DFT results

With PET-OMat-S (machine-learned potential), we obtain for wurtzite cadmium(II) selenide (space group P63mc, No. 186) (biaxially strained by -1% in the (0001) plane) an average volume per atom of 29.5 Å3/atom. Experimentally, unstrained CdSe (P63mc) has a volume of 28.05 Å³/atom (diffraction).